Relaxed structures from a DFT study of interstitial K in BeO (P63mc)

They can include metastable forms and reference structures, such as a clean host or a free molecule. Learned potentials proposed many of the starting structures, and made any amorphous part.

A periodic cell (Be112KO112, charge -1), relaxed in r2SCAN:
225
Lattice="-1.3454 11.6517 -4.3705 -9.4179 6.991 4.3705 9.4179 -2.3303 8.741" pbc="T T T"
O -1.357 8.507 -2.7
O -2.682 10.827 -2.667
O -0.011 10.851 -2.689
O -4.041 13.089 -2.568
Be -1.345 10.058 -2.154
Be -2.684 12.382 -2.111
O -1.359 5.396 -0.516
O -2.708 7.737 -0.53
O -0.009 7.75 -0.52
O -4.037 10.083 -0.514
O -1.35 10.07 -0.513
O 1.338 10.084 -0.518
O -5.406 12.409 -0.488
O -2.694 12.4 -0.483
O -6.748 14.75 -0.492
O 0.028 3.126 -0.41
Be -2.713 6.181 -0.003
Be -0.009 6.202 0.014
Be -4.056 8.529 0.009
Be -1.357 8.52 0.007
Be 1.345 8.541 0.006
Be -5.379 10.86 0.023
Be -2.692 10.852 0.026
Be -0.004 10.861 0.012
Be -6.736 13.205 0.031
Be -4.052 13.2 0.004
Be -1.363 13.187 0.034
Be -8.087 15.522 0.025
Be -5.384 15.531 0.002
Be -9.416 17.84 0.037
Be 0.006 1.532 0.057
Be -1.31 3.889 0.189
O 2.731 10.918 1.647
O -0.013 1.54 1.701
O 1.366 3.89 1.697
O -5.405 6.219 1.661
O -2.705 6.198 1.659
O 0.001 6.228 1.663
O 2.68 6.214 1.655
O -6.743 8.537 1.676
O -4.046 8.53 1.655
O -1.355 8.532 1.652
O 4.033 8.507 1.658
O 1.35 8.557 1.654
O -7.962 10.88 1.671
O -5.355 10.86 1.67
O -2.694 10.854 1.667
O -0.009 10.863 1.659
O -9.398 13.214 1.666
O -6.723 13.212 1.677
O -4.059 13.188 1.661
O -1.405 13.185 1.674
O -8.082 15.532 1.672
O -5.389 15.533 1.657
O -4.135 3.931 1.785
O -1.26 3.932 1.803
Be -2.696 3.094 2.103
Be 1.331 0.761 2.209
Be 2.692 3.104 2.211
Be 1.343 5.444 2.203
Be 4.018 5.433 2.194
Be -4.065 5.461 2.237
Be -1.34 5.463 2.237
Be -5.399 7.761 2.191
Be -2.702 7.755 2.182
Be 0.002 7.779 2.183
Be 2.69 7.763 2.181
Be 4.082 10.049 2.172
Be -6.677 10.087 2.205
Be -4.028 10.082 2.196
Be -1.347 10.084 2.188
Be 1.366 10.12 2.175
Be -8.047 12.437 2.197
Be -5.386 12.42 2.196
Be -2.726 12.414 2.197
Be -0.087 12.413 2.211
Be -9.417 14.747 2.2
Be -4.054 14.744 2.181
Be -6.726 14.765 2.2
Be -8.076 17.08 2.208
Be 0.03 3.099 2.251
O 1.308 0.757 3.848
O 3.933 0.753 3.765
O -2.712 3.092 3.83
O 5.339 3.194 3.762
O -6.736 5.42 3.85
O 1.334 5.447 3.841
O 4.005 5.464 3.838
O -5.397 7.761 3.837
O -2.705 7.772 3.821
O 0 7.785 3.825
O 2.695 7.78 3.824
O -4.042 10.094 3.837
O -1.345 10.096 3.829
O 1.361 10.124 3.818
O -5.395 12.414 3.844
O -2.706 12.412 3.847
O -4.053 14.716 3.841
O -6.733 14.754 3.846
O 0.008 3.085 3.873
O 2.668 3.112 3.858
O -4.051 5.452 3.863
O -1.36 5.457 3.863
O -8.057 7.736 3.902
O 5.381 7.754 3.857
O -6.726 10.087 3.857
O 4.059 10.115 3.851
O -8.074 12.422 3.856
O -0.019 12.411 3.858
Be 4.064 -0.77 4.349
Be 5.214 1.64 4.265
Be -1.369 3.856 4.337
Be 1.363 8.572 4.334
Be -2.698 15.482 4.342
Be 2.639 1.551 4.38
Be 1.325 3.893 4.394
Be 4 3.916 4.378
Be -5.396 6.206 4.386
Be -2.712 6.229 4.379
Be -0.008 6.226 4.36
Be 2.67 6.235 4.38
Be 5.367 6.197 4.383
Be -6.732 8.535 4.397
Be -4.055 8.544 4.36
Be -1.363 8.549 4.355
Be 4.038 8.546 4.381
Be 6.73 8.488 4.446
Be -8.042 10.885 4.444
Be -5.387 10.869 4.378
Be -2.691 10.865 4.373
Be 0 10.866 4.377
Be 2.704 10.898 4.367
Be -6.729 13.209 4.379
Be -4.051 13.183 4.38
Be -1.356 13.183 4.387
Be 1.321 13.212 4.378
Be -5.373 15.552 4.364
Be 5.385 10.823 4.559
O 4.801 1.88 5.751
O 1.379 8.588 5.949
O 2.497 1.567 6.037
O -1.374 3.831 5.958
O 6.7 3.814 6.022
O 1.288 3.912 6.038
O 3.916 4.032 6.036
O -5.404 6.203 6.017
O -2.718 6.228 6.001
O -0.019 6.228 5.98
O 5.369 6.205 6.038
O 2.643 6.262 6.031
O -6.756 8.549 6.029
O -1.372 8.549 5.983
O 4.034 8.529 6.033
O -4.084 8.561 5.983
O -5.404 10.881 6.013
O -2.693 10.869 6.008
O 0.001 10.861 6.024
O 2.701 10.888 6.034
O -4.048 13.174 6.033
O -1.345 13.165 6.039
O 1.318 13.198 6.034
O -2.651 15.421 6.044
Be -1.379 5.383 6.436
Be 0.026 7.818 6.434
Be 3.862 0.863 6.493
Be 8.13 3.078 6.545
Be 5.208 3.203 6.493
Be -5.421 7.756 6.532
Be -2.749 7.794 6.538
Be -4.053 10.12 6.526
Be -0.038 3.095 6.555
Be 2.617 3.14 6.561
Be -4.041 5.441 6.577
Be 6.71 5.394 6.559
Be 1.303 5.464 6.573
Be 3.977 5.506 6.581
Be 5.377 7.749 6.582
Be 2.675 7.789 6.555
Be -1.355 10.08 6.575
Be 1.35 10.107 6.551
Be 4.016 10.066 6.618
Be -2.699 12.403 6.571
Be -0.01 12.402 6.571
Be 2.649 12.427 6.616
Be -4.039 14.71 6.565
Be -1.325 14.695 6.58
K 6.399 0.965 6.767
O -1.363 5.251 7.994
O 0.144 7.864 7.99
O -2.858 7.858 8.142
O 4.039 0.807 8.204
O -0.006 3.065 8.211
O 2.657 3.12 8.218
O 5.348 3.08 8.204
O -4.043 5.43 8.199
O 4.002 5.449 8.231
O 1.277 5.468 8.229
O 2.711 7.772 8.212
O -1.352 10.093 8.197
O 1.36 10.115 8.212
O -2.7 12.421 8.224
O -0.006 12.414 8.222
O -1.342 14.73 8.24
O 8.058 -1.611 8.333
Be -0.241 6.344 8.474
Be 4.004 3.887 8.747
Be -2.454 6.275 8.688
Be -1.286 8.293 8.689
Be 1.377 8.561 8.713
Be -2.694 10.83 8.719
Be -0.019 10.842 8.739
Be 1.298 3.912 8.752
Be 2.631 6.222 8.758
Be -1.351 13.172 8.759
O 6.742 0.755 8.872
Be 5.33 1.573 8.934
Be -1.229 6.912 10.064
O 1.332 3.876 10.416
O -2.537 5.903 10.367
O -1.002 8.554 10.364
O -0.003 6.203 10.712
Be 2.676 3.098 10.939
Be 1.354 5.414 10.987
Be -1.32 5.197 11.108
Be 0.213 7.847 11.106

A periodic cell (Be112KO112, charge -3), relaxed in r2SCAN:
225
Lattice="-1.3454 11.6517 -4.3705 -9.4179 6.991 4.3705 9.4179 -2.3303 8.741" pbc="T T T"
O -1.351 8.566 -2.713
O -2.691 10.845 -2.685
O -0.012 10.887 -2.731
O -4.037 13.111 -2.604
Be -1.344 10.107 -2.178
Be -2.655 12.424 -2.146
O -1.363 5.496 -0.508
O -2.702 7.785 -0.529
O -0.004 7.806 -0.514
O -4.039 10.094 -0.52
O -1.348 10.101 -0.523
O 1.339 10.106 -0.529
O -5.401 12.412 -0.499
O -2.704 12.403 -0.48
O -6.731 14.758 -0.503
O 0.015 3.326 -0.364
Be -2.702 6.223 -0.002
Be -0.006 6.241 0.009
Be -4.05 8.543 0.005
Be -1.353 8.555 0.006
Be 1.351 8.562 0.001
Be -5.389 10.861 0.018
Be -2.697 10.868 0.018
Be 0.004 10.878 0.003
Be -6.737 13.209 0.02
Be -4.046 13.196 0.002
Be -1.354 13.191 -0.003
Be -8.071 15.554 0.018
Be -1.331 3.951 0.186
O -5.369 6.205 1.648
O -6.765 8.511 1.621
O 2.743 10.887 1.641
O -5.374 15.539 1.647
O 1.371 3.897 1.709
O -2.699 6.221 1.666
O -0.001 6.236 1.67
O 2.663 6.187 1.654
O 3.985 8.423 1.653
O -4.054 8.536 1.654
O -1.358 8.54 1.656
O 1.343 8.55 1.652
O -2.696 10.849 1.665
O -7.981 10.941 1.664
O -5.376 10.852 1.661
O -0.001 10.854 1.655
O -6.702 13.236 1.662
O -4.053 13.182 1.657
O -1.382 13.175 1.659
O -9.334 13.383 1.67
O -8.048 15.597 1.666
O -0.027 1.562 1.794
O -4.095 3.92 1.757
O -1.297 3.95 1.807
Be -2.684 3.095 2.122
Be 1.286 0.801 2.169
Be 0.014 3.076 2.216
Be 2.678 3.08 2.193
Be 1.332 5.431 2.207
Be 3.992 5.376 2.185
Be -4.04 5.454 2.225
Be -1.343 5.471 2.243
Be 2.661 7.727 2.185
Be -5.414 7.756 2.175
Be -2.707 7.768 2.19
Be -0.004 7.781 2.188
Be 4.078 9.973 2.168
Be -6.755 10.082 2.186
Be -4.047 10.083 2.19
Be -1.344 10.085 2.191
Be 1.376 10.109 2.172
Be -5.394 12.414 2.186
Be -2.713 12.411 2.183
Be -0.051 12.409 2.19
Be -8.055 12.492 2.185
Be -4.046 14.74 2.179
Be -9.387 14.847 2.2
Be -6.716 14.785 2.19
Be -8.068 17.131 2.187
O -8.117 7.774 3.736
O 3.981 0.761 3.773
O -2.703 3.092 3.838
O 2.684 3.094 3.846
O 5.366 3.171 3.768
O -6.714 5.443 3.843
O 1.335 5.439 3.846
O 4.004 5.438 3.831
O -5.41 7.772 3.824
O -2.706 7.777 3.832
O -0.004 7.78 3.831
O 2.679 7.762 3.83
O -6.748 10.096 3.838
O -4.051 10.085 3.83
O -1.342 10.087 3.83
O 1.37 10.103 3.815
O 4.053 10.087 3.841
O -5.404 12.403 3.831
O -2.701 12.398 3.831
O 0.007 12.396 3.835
O -4.061 14.696 3.823
O -6.738 14.757 3.835
O 1.334 0.759 3.851
O 0.007 3.103 3.881
O -4.039 5.455 3.859
O -1.359 5.464 3.871
O 5.35 7.733 3.853
O -8.066 12.476 3.853
Be 4.08 -0.777 4.344
Be 5.298 1.615 4.302
Be -1.355 3.862 4.346
Be -8.102 6.247 4.348
Be -6.803 8.543 4.34
Be 2.666 1.535 4.37
Be -4.028 3.883 4.372
Be 1.334 3.874 4.38
Be 4.021 3.891 4.371
Be -5.391 6.222 4.378
Be -2.705 6.233 4.394
Be -0.004 6.22 4.374
Be 2.676 6.218 4.374
Be 5.362 6.2 4.379
Be -4.06 8.538 4.372
Be -1.358 8.544 4.384
Be 4.033 8.534 4.378
Be 6.736 8.497 4.429
Be 1.355 8.555 4.353
Be -8.048 10.929 4.445
Be -5.405 10.851 4.364
Be -2.697 10.852 4.365
Be 0.016 10.855 4.368
Be 2.723 10.875 4.36
Be -6.733 13.216 4.372
Be -4.059 13.158 4.367
Be -1.338 13.151 4.37
Be 1.364 13.179 4.365
Be -2.688 15.439 4.355
Be -5.378 15.536 4.361
Be 5.415 10.825 4.504
O 4.916 1.839 5.806
O 2.559 1.542 6.024
O -1.361 3.833 5.973
O 1.318 3.877 6.016
O 6.685 3.934 6.013
O 3.951 4.003 6.021
O -5.385 6.226 6.009
O -2.704 6.226 6.012
O -0.003 6.207 5.984
O 2.67 6.248 6.01
O 5.362 6.233 6.032
O -6.766 8.538 5.993
O -4.058 8.54 6.007
O -1.354 8.539 6.01
O 4.032 8.532 6.03
O 1.372 8.563 5.972
O -5.414 10.838 6.005
O -2.705 10.843 5.981
O 0.035 10.839 5.993
O 2.719 10.863 6.027
O -4.094 13.072 6.013
O -1.318 13.074 6.014
O 1.379 13.132 6.017
O -2.738 15.12 6.024
Be 3.944 0.839 6.506
Be -0.018 3.082 6.542
Be 2.659 3.112 6.543
Be 5.274 3.19 6.505
Be 8.126 3.291 6.523
Be -1.364 5.392 6.471
Be 1.336 5.434 6.544
Be -5.415 7.767 6.528
Be 0.018 7.784 6.509
Be -4.044 10.096 6.527
Be -1.298 14.598 6.54
K 6.647 0.832 6.604
Be -4.03 5.445 6.585
Be 3.999 5.488 6.564
Be 6.706 5.46 6.551
Be -2.698 7.778 6.604
Be 2.677 7.777 6.557
Be 5.376 7.77 6.572
Be -1.34 10.097 6.582
Be 1.357 10.088 6.557
Be 4.035 10.068 6.6
Be -2.7 12.367 6.556
Be 0.027 12.366 6.562
Be 2.693 12.4 6.598
Be -4.11 14.582 6.563
O -1.357 5.256 8.023
O 1.394 5.387 8.144
O 0.147 7.782 8.056
O -1.344 10.295 8.118
O 8.033 -1.665 8.235
O 4.073 0.776 8.193
O 0.013 3.037 8.193
O 2.711 3.072 8.187
O 5.385 3.089 8.2
O -4.067 5.4 8.186
O 4.041 5.436 8.212
O -2.755 7.791 8.221
O 2.715 7.765 8.204
O 1.357 10.119 8.206
O -2.715 12.468 8.202
O 0.029 12.469 8.204
O -1.339 14.736 8.204
Be 1.348 3.842 8.736
Be 4.036 3.869 8.731
Be -0.116 6.123 8.65
Be 2.663 6.202 8.719
Be 1.35 8.557 8.741
Be -2.668 10.874 8.704
Be -0.026 10.881 8.742
Be -1.34 13.194 8.737
O 6.759 0.763 8.779
Be -2.386 6.238 8.807
Be 5.382 1.555 8.871
Be -1.162 8.036 8.979
O -0.04 5.338 10.128
O -0.987 8.987 10.235
O -2.566 5.668 10.321
Be -0.89 6.571 10.338
O 1.45 3.663 10.379
Be 1.346 5.254 10.845
Be 2.749 3.02 10.936
Be -1.399 4.892 11.001
Be -0.002 8.087 11.064
Be -0.131 6.414 12.368

A periodic cell (Be112KO112, charge -2, net moment 1 μB), relaxed in r2SCAN with forces of up to 0.24 eV/Å left:
225
Lattice="-1.3454 11.6517 -4.3705 -9.4179 6.991 4.3705 9.4179 -2.3303 8.741" pbc="T T T"
O -1.35 8.564 -2.706
O -2.686 10.843 -2.675
O 0 10.875 -2.709
O -4.034 13.111 -2.6
Be -1.34 10.093 -2.164
Be -2.68 12.401 -2.141
O 0.006 3.172 -0.456
O -1.354 5.46 -0.52
O -2.7 7.774 -0.526
O 0 7.798 -0.508
O -4.037 10.093 -0.516
O -1.344 10.094 -0.517
O 1.351 10.105 -0.52
O -5.397 12.41 -0.499
O -2.687 12.408 -0.502
O -6.728 14.754 -0.5
Be -0.01 1.563 -0.026
Be -2.7 6.208 -0.006
Be -0.006 6.23 0.006
Be -4.048 8.539 0.011
Be -1.351 8.545 0.012
Be 1.353 8.557 0.01
Be -5.389 10.859 0.022
Be -2.692 10.863 0.018
Be 0.005 10.873 0.005
Be -6.737 13.204 0.02
Be -4.045 13.197 -0.001
Be -1.354 13.19 0.017
Be -8.065 15.544 0.021
Be -9.411 17.851 0.008
Be -1.325 3.905 0.149
O 2.667 6.193 1.649
O 2.745 10.897 1.646
O -0.012 1.554 1.659
O 1.356 3.884 1.676
O -5.372 6.207 1.653
O -2.695 6.211 1.661
O 0.001 6.231 1.663
O -6.758 8.51 1.656
O -4.046 8.533 1.657
O -1.354 8.538 1.658
O 4.003 8.452 1.656
O 1.348 8.552 1.656
O -7.998 10.902 1.664
O -5.377 10.852 1.664
O -2.695 10.854 1.66
O -0.001 10.858 1.652
O -6.705 13.225 1.664
O -4.05 13.182 1.652
O -1.387 13.18 1.658
O -9.323 13.398 1.673
O -5.371 15.539 1.655
O -8.04 15.598 1.67
O -4.094 3.917 1.76
O -1.283 3.931 1.776
Be -2.689 3.095 2.129
Be 1.331 0.777 2.182
Be 0.02 3.103 2.22
Be 2.685 3.094 2.19
Be 1.335 5.431 2.194
Be 4.002 5.397 2.184
Be -4.04 5.451 2.227
Be -1.339 5.463 2.229
Be 2.672 7.738 2.186
Be -5.399 7.756 2.183
Be -2.699 7.762 2.19
Be 0.001 7.778 2.189
Be 4.084 10.004 2.187
Be -6.742 10.077 2.193
Be -4.043 10.083 2.19
Be -1.344 10.085 2.19
Be 1.377 10.112 2.176
Be -5.39 12.413 2.185
Be -2.714 12.412 2.186
Be -0.059 12.409 2.195
Be -8.059 12.484 2.178
Be -4.044 14.74 2.18
Be -6.715 14.779 2.192
Be -9.379 14.854 2.208
Be -8.051 17.12 2.201
O 1.319 0.766 3.83
O 3.97 0.76 3.772
O -2.698 3.093 3.837
O 2.678 3.103 3.841
O 5.357 3.188 3.762
O -6.704 5.435 3.846
O 1.335 5.434 3.838
O 4.005 5.453 3.831
O -8.073 7.748 3.843
O -5.389 7.764 3.833
O -2.696 7.771 3.833
O 0.001 7.776 3.832
O 2.684 7.765 3.832
O -6.737 10.085 3.841
O -4.046 10.086 3.828
O -1.34 10.09 3.828
O 1.369 10.105 3.816
O -8.079 12.442 3.844
O -5.402 12.405 3.831
O -2.701 12.404 3.83
O 0.002 12.401 3.836
O -4.056 14.702 3.829
O -6.735 14.755 3.839
O 0.008 3.086 3.856
O -4.03 5.451 3.862
O -1.352 5.451 3.862
O 5.363 7.75 3.855
O 4.055 10.089 3.853
Be 5.274 1.634 4.288
Be 4.08 -0.769 4.355
Be 2.662 1.546 4.37
Be -4.027 3.881 4.375
Be -1.355 3.863 4.351
Be 1.334 3.879 4.381
Be 4.015 3.906 4.368
Be -5.376 6.215 4.383
Be -2.694 6.228 4.395
Be -0.002 6.217 4.372
Be 2.672 6.222 4.377
Be 5.362 6.208 4.38
Be -6.742 8.537 4.365
Be -4.043 8.54 4.37
Be -1.351 8.546 4.381
Be 4.031 8.536 4.384
Be 6.732 8.479 4.442
Be 1.356 8.557 4.355
Be -8.063 10.889 4.398
Be -5.398 10.857 4.364
Be -2.694 10.858 4.362
Be 0.016 10.859 4.368
Be 2.716 10.88 4.365
Be -6.736 13.204 4.369
Be -4.056 13.163 4.368
Be -1.34 13.157 4.375
Be 1.356 13.185 4.367
Be -2.69 15.441 4.355
Be -5.374 15.533 4.369
Be 5.397 10.826 4.502
O 4.867 1.862 5.783
O 2.538 1.548 6.02
O -1.358 3.838 5.98
O 1.307 3.886 6.02
O 6.675 3.938 6.012
O 3.934 4.019 6.022
O -5.374 6.223 6.018
O -2.692 6.225 6.022
O -0.005 6.208 5.989
O 5.357 6.238 6.036
O 2.656 6.25 6.022
O -6.751 8.541 6.009
O -4.055 8.549 6.002
O -1.351 8.547 6.007
O 4.031 8.534 6.036
O 1.369 8.567 5.978
O -5.413 10.854 6.003
O -2.706 10.858 5.976
O 0.035 10.851 5.992
O 2.716 10.87 6.03
O -4.08 13.107 6.014
O -1.321 13.097 6.019
O 1.369 13.153 6.02
O -2.703 15.203 6.027
Be 3.926 0.847 6.504
Be 2.647 3.12 6.545
Be 5.247 3.209 6.498
Be 8.131 3.324 6.513
Be -1.351 5.396 6.495
Be -5.398 7.767 6.534
Be 0.016 7.786 6.505
Be -4.042 10.11 6.522
K 6.636 0.981 6.608
Be -0.019 3.086 6.552
Be -4.019 5.446 6.582
Be 1.324 5.441 6.564
Be 3.989 5.499 6.572
Be 6.7 5.462 6.554
Be -2.698 7.793 6.59
Be 2.673 7.779 6.563
Be 5.369 7.767 6.581
Be -1.341 10.11 6.572
Be 1.353 10.094 6.558
Be 4.027 10.069 6.603
Be -2.698 12.38 6.558
Be 0.024 12.376 6.564
Be 2.686 12.407 6.601
Be -4.085 14.621 6.56
Be -1.295 14.616 6.554
O -1.336 5.266 8.067
O 0.135 7.771 8.062
O -1.351 10.304 8.106
O 4.064 0.782 8.194
O 0.014 3.045 8.202
O 2.702 3.083 8.195
O 5.379 3.086 8.197
O -4.033 5.417 8.205
O 1.363 5.399 8.189
O 4.032 5.44 8.222
O -2.781 7.811 8.204
O 2.711 7.762 8.213
O 1.354 10.113 8.211
O -2.716 12.477 8.204
O 0.03 12.469 8.206
O -1.332 14.738 8.22
O 8.074 -1.644 8.29
Be 1.348 3.852 8.746
Be 4.034 3.872 8.737
Be -0.104 6.187 8.684
Be 2.659 6.201 8.743
Be 1.349 8.553 8.733
Be -2.674 10.884 8.697
Be -0.03 10.881 8.741
Be -1.339 13.189 8.743
O 6.747 0.748 8.776
Be -2.481 6.227 8.761
Be 5.371 1.552 8.877
Be -1.202 8.078 8.947
O -0.973 9.045 10.185
O -0.027 5.574 10.345
Be -1.126 6.61 10.272
O 1.419 3.721 10.396
O -2.549 5.745 10.38
Be 2.735 3.039 10.933
Be 1.363 5.286 10.93
Be -0.04 8.101 10.98
Be -1.336 4.949 11.074

A periodic cell (Be112KO112, net moment 1 μB), relaxed in r2SCAN with forces of up to 0.12 eV/Å left:
225
Lattice="-1.3454 11.6517 -4.3705 -9.4179 6.991 4.3705 9.4179 -2.3303 8.741" pbc="T T T"
O -1.376 8.565 -2.694
O -2.707 10.894 -2.716
O -0.009 10.896 -2.714
O -4.08 13.252 -2.73
Be -1.357 10.121 -2.176
Be -2.711 12.451 -2.193
Be -0.044 7.779 -2.118
O 0.033 3.097 -0.533
O -1.337 5.446 -0.527
O -2.687 7.805 -0.532
O -0.024 7.768 -0.496
O -4.044 10.114 -0.53
O -1.351 10.125 -0.535
O 1.348 10.131 -0.501
O -2.716 12.448 -0.546
O -5.419 12.456 -0.533
Be 0.006 1.553 0.005
Be -1.301 3.89 -0.002
Be 0.003 6.218 0.026
Be -2.666 6.255 0
Be 1.357 8.537 -0.026
Be -4.037 8.556 0.007
Be -1.347 8.573 0.016
Be -5.386 10.879 0.01
Be -2.7 10.894 -0.002
Be -0.005 10.896 -0.007
Be -4.056 13.23 -0.003
Be -9.417 17.866 0.009
Be -6.738 13.156 0.191
O -6.749 14.747 0.181
Be -8.12 15.555 0.191
Be -5.325 15.572 0.21
O -3.486 4.207 1.388
O -5.363 6.162 1.644
O 1.357 8.532 1.614
O -0.002 10.898 1.626
O -1.375 13.226 1.612
O 0.003 1.555 1.654
O -1.168 3.902 1.652
O 1.406 3.879 1.662
O 0.037 6.234 1.666
O 2.701 6.216 1.657
O -2.588 6.367 1.657
O -6.719 8.527 1.659
O 4.032 8.55 1.651
O -4.034 8.553 1.659
O -1.32 8.604 1.662
O -8.072 10.841 1.68
O -5.371 10.859 1.66
O -2.694 10.891 1.651
O 2.702 10.897 1.65
O -9.409 13.212 1.686
O -4.055 13.216 1.659
O -6.73 13.079 1.798
O -8.181 15.601 1.799
O -5.282 15.598 1.795
Be -2.525 3.199 2.12
Be -3.875 5.542 2.123
Be 1.352 10.077 2.102
Be -0.026 12.462 2.104
Be -6.735 14.754 2.067
Be 1.345 0.786 2.184
Be 0.081 3.108 2.195
Be 2.721 3.103 2.191
Be 1.369 5.44 2.188
Be 4.027 5.438 2.191
Be -1.293 5.47 2.181
Be -5.371 7.748 2.185
Be -2.651 7.845 2.203
Be 0.015 7.785 2.178
Be 2.693 7.767 2.175
Be -6.713 10.082 2.202
Be -4.032 10.099 2.192
Be -1.338 10.133 2.178
Be 4.044 10.102 2.17
Be -5.368 12.396 2.246
Be -2.705 12.441 2.177
Be -4.003 14.759 2.246
Be -8.091 17.126 2.24
Be -8.086 12.389 2.257
O 1.332 9.996 3.704
O -0.098 12.483 3.704
O 1.343 0.795 3.832
O 4.045 0.79 3.83
O -2.706 3.137 3.832
O 0.013 3.114 3.84
O 2.702 3.11 3.836
O 5.392 3.116 3.835
O -6.72 5.398 3.84
O -4.017 5.418 3.836
O -1.341 5.44 3.837
O 1.351 5.435 3.842
O 4.036 5.438 3.84
O -5.37 7.749 3.836
O -8.063 7.76 3.841
O -0.008 7.753 3.835
O 2.693 7.754 3.838
O 5.378 7.772 3.842
O -6.704 10.087 3.846
O -4.021 10.095 3.844
O -1.322 10.123 3.842
O 4.039 10.098 3.817
O -2.713 12.433 3.834
O -6.724 14.756 3.83
O -2.678 7.791 3.853
O -8.084 12.413 3.883
O -5.366 12.412 3.877
O -4.021 14.751 3.877
Be 0.07 10.923 4.171
Be 1.338 8.506 4.346
Be 2.638 10.847 4.258
Be -1.388 13.224 4.348
Be 1.292 13.182 4.263
Be 4.043 -0.753 4.383
Be -0.015 1.569 4.351
Be 2.701 1.563 4.361
Be 5.394 1.564 4.362
Be -1.337 3.891 4.372
Be 1.355 3.885 4.373
Be 4.041 3.889 4.365
Be -5.367 6.194 4.37
Be -2.677 6.227 4.375
Be 0.001 6.205 4.37
Be 2.694 6.206 4.372
Be 5.37 6.221 4.379
Be -6.714 8.534 4.373
Be -4.027 8.545 4.376
Be 4.03 8.546 4.363
Be -1.328 8.561 4.376
Be 6.716 8.556 4.377
Be -8.05 10.864 4.39
Be -5.365 10.867 4.39
Be -2.678 10.884 4.373
Be -6.724 13.214 4.367
Be -4.043 13.203 4.396
Be -5.394 15.533 4.361
Be 1.307 11.632 5.654
O 2.541 10.609 5.925
O 1.041 13.213 5.929
O 6.737 -0.774 6.012
O 2.703 1.566 6.006
O 5.408 1.573 5.998
O -1.334 3.883 6.027
O 1.349 3.881 6.021
O 4.038 3.894 6.004
O 6.745 3.904 6.014
O -5.377 6.207 6.03
O -2.68 6.235 6.029
O -0.01 6.187 6.025
O 2.692 6.195 6.027
O 5.373 6.218 6.028
O 1.306 8.444 6.032
O -6.717 8.54 6.022
O -4.031 8.546 6.026
O 4.034 8.522 6.026
O -1.337 8.555 6.032
O -5.361 10.87 6.033
O -2.684 10.878 6.03
O -4.061 13.209 6.04
O -1.453 13.225 6.033
O -2.705 15.552 6.036
O 0.011 10.886 6.148
Be 4.072 0.806 6.544
Be 6.757 0.778 6.525
Be 0.002 3.114 6.55
Be 2.699 3.117 6.541
Be 5.395 3.139 6.523
Be 4.007 10.059 6.54
Be 8.077 3.113 6.567
Be -1.35 5.428 6.561
Be 1.343 5.426 6.56
Be 4.037 5.433 6.56
Be -4.017 5.474 6.613
Be 6.716 5.452 6.569
Be -0.027 7.714 6.568
Be 2.691 7.725 6.562
Be -5.375 7.766 6.553
Be -2.685 7.776 6.558
Be 5.38 7.767 6.561
Be -4.029 10.096 6.561
Be -1.364 10.09 6.583
Be -2.75 12.432 6.573
Be -4.051 14.767 6.561
Be -1.382 14.785 6.566
Be 1.327 9.873 6.683
Be -0.205 12.528 6.683
K 3.024 12.62 6.838
O 6.806 0.761 8.133
O 5.405 3.191 8.132
O 8.075 -1.553 8.215
O 4.133 0.84 8.189
O -0.01 3.123 8.21
O 2.691 3.116 8.187
O -1.349 5.437 8.211
O 1.344 5.437 8.212
O 4.035 5.445 8.213
O -4.034 5.464 8.241
O -2.681 7.775 8.205
O -0.002 7.756 8.219
O 2.689 7.762 8.219
O -1.344 10.101 8.226
O -2.701 12.436 8.221
O -1.352 14.764 8.219
O 1.348 10.071 8.275
O -0.021 12.447 8.276
Be 5.531 1.645 8.65
Be 6.721 -0.757 8.716
Be 1.344 3.883 8.736
Be 4.049 3.876 8.718
Be -2.686 6.221 8.748
Be 2.694 6.204 8.75
Be -1.339 8.545 8.75
Be -1.35 3.893 8.758
Be -0.004 6.204 8.751
Be 1.342 8.506 8.794
Be -2.688 10.884 8.751
Be -0.007 10.872 8.789
Be -1.381 13.226 8.793
O 1.326 3.897 10.398
O -0.002 6.208 10.399
O -1.321 8.555 10.385
Be 2.643 3.107 10.914
Be -1.35 5.445 10.936
Be 1.343 5.441 10.933
Be 0.004 7.755 10.94
